At the GFN1-xTB (tight binding) level, ordered In$_{0.5}$Al$_{0.5}$P (P-4m2, #115) (+0.8% biaxial strain in the (100) plane) shows a cell volume per atom of 24.0 Å³/atom.
Experimentally, HfMo2 (Fd-3m) has a volume of 18.13 Å³/atom (diffraction). At the GGA-PBEsol level, MgCu2-type HfMo$_2$ shows a cell volume per atom of 17.5 Å³/atom.